crystal & space group & system & experiment & functional & remark & result \\
\hline
Fr6Te2SeS & P3, No. 143 & - & - & r2SCAN+SOC & - & formation energy -1.15 eV per atom \\
Sn3SSe5 & P3m1, No. 156 & at the lattice parameters of Pt3SSe5 & - & HSE06+D3(BJ) & doubtful: it relaxed to a cell whose proportions differ from the given one's by over 8% & density of states within about 0.2 eV of the Fermi level 0.098 states/eV per atom \\
Ba3Ti2O7 & I4/mmm & - & - & MGGAC & - & mean electron effective mass 0.70 electron masses \\
AuCuCoSn & P3m1, No. 156 & P = 5 GPa & - & DFT-PBEsol & - & density of states within about 0.2 eV of the Fermi level 0.624 states/eV per atom; mean Fermi velocity 3.577 10⁵ m/s; Drude plasma energy (mean over directions) 4.070 eV; Drude plasma energy (in the basal plane) 4.297 eV; Drude plasma energy (along c) 3.573 eV; resistivity times mean free path, ρλ (mean over directions) 12.28 10⁻¹⁶ Ω m² \\
In4GaAlP6 & P3m1, No. 156 & - & - & PET-OMAD-S+D3(BJ) (machine-learned potential) & - & lowest optical phonon at the zone centre (negative if imaginary) 34.06 cm⁻¹; mean lattice thermal conductivity at 300 K 24.07 W/(m K); lattice thermal conductivity across the c axis at 300 K 26.47 W/(m K); lattice thermal conductivity along the c axis at 300 K 19.26 W/(m K); mean lattice thermal conductivity at 300 K with a single isotope of each element 24.30 W/(m K) \\
PdAg & P-6m2, No. 187 & - & - & DFT-PBEsol & - & elastic constant C13 105.0 GPa; elastic constant C33 267.0 GPa; elastic constant C44 39.55 GPa; Poisson's ratio (Hill average) 0.347; longitudinal speed of sound in a polycrystal 4.490 km/s; transverse speed of sound in a polycrystal 2.173 km/s \\
chalcopyrite zinc silicon nitride & - & -2% isotropic strain within the (110) plane & - & LDA+U & - & calculated band gap 3.25 eV \\
In3Al2P2Sb3 & R3m, No. 160 & - & - & GAM & - & formation energy 0.20 eV per atom \\
α-Ta2C & P-3m1 & +1.6% biaxial strain in the (11-20) plane & - & DFT-HSE06 & without LO-TO splitting & highest zone-center phonon frequency 681 cm⁻¹ \\
ScTiPt2 & P4/mmm, No. 123 & - & - & DFT-PBEsol & doubtful: the cell is unstable against strain in DFT & elastic constant C11 93.05 GPa; elastic constant C12 168.5 GPa; elastic constant C13 176.5 GPa; elastic constant C33 218.2 GPa; elastic constant C44 49.94 GPa \\
calcite-type cadmium carbonate & - & P = 1.5 GPa & - & DFT-r2SCAN & - & change in volume -1.441 % \\
Lu2NBi & P4/nmm & - & - & DFT-PBEsol & - & shear modulus (Hill average) 26.01 GPa; Young's modulus (Hill average) 70.55 GPa; elastic constant C11 130.6 GPa; elastic constant C12 125.6 GPa; elastic constant C13 26.08 GPa; elastic constant C33 139.3 GPa \\
ZnS (zinc sulphide) & P3m1, No. 156 & -1.5% isotropic strain within the (10-10) plane & unstrained ZnS (F-43m): highest zone-centre phonon = 277 cm⁻¹ (Raman scattering at room temperature) & PET-OMAD-S+D3(BJ) (machine-learned potential) & without LO-TO splitting & highest zone-center phonon frequency 363 cm⁻¹ \\
CoAuSn & I4/mmm & - & - & DFT-PBEsol & without LO-TO splitting & highest zone-center phonon frequency 223 cm⁻¹ \\
Ti6PdAu & Pm-3 & - & - & DFT-PBEsol & without LO-TO splitting & highest zone-center phonon frequency 297 cm⁻¹ \\
SnGeSi & P3m1 & - & - & HISS+SOC & - & calculated band gap 0.19 eV \\
In4AlN5 & I-4m2, No. 119 & - & - & DFT (LDA) & doubtful: the gap is so narrow that the bands may be inverted & mean electron effective mass 0.05 electron masses \\
InPO4 (indium(III) phosphate) & I4_1/amd, No. 141 & - & - & DFT-PBEsol & - & formation energy -2.08 eV per atom \\
BaTe & P63/mmc & at 1.5 GPa & - & DD-r2SCANH & - & calculated smallest direct gap 3.057 eV \\
In4SnO8 & C2/m, No. 12 & - & - & DFT-HSE06 & - & formation energy -1.57 eV per atom \\
villiaumite (sodium fluoride) & - & - & highest zone-centre phonon = 250.5 cm⁻¹ & DFT-PBEsol & without LO-TO splitting & highest zone-center phonon frequency 243 cm⁻¹ \\
HfZrAu2 & Pmmm & - & - & DFT-HSE06 & - & calculated band gap 0.00 eV \\
InGa5BAs7 & R3m & +3% uniaxial strain along [0001] & - & PET-OMAD-S+D3(BJ) (machine-learned potential) & without LO-TO splitting & highest zone-center phonon frequency 608 cm⁻¹ \\
Cu2HgPbS4 & I-42m & - & - & DFT-r2SCAN & - & volume 22.2 Å³ per atom \\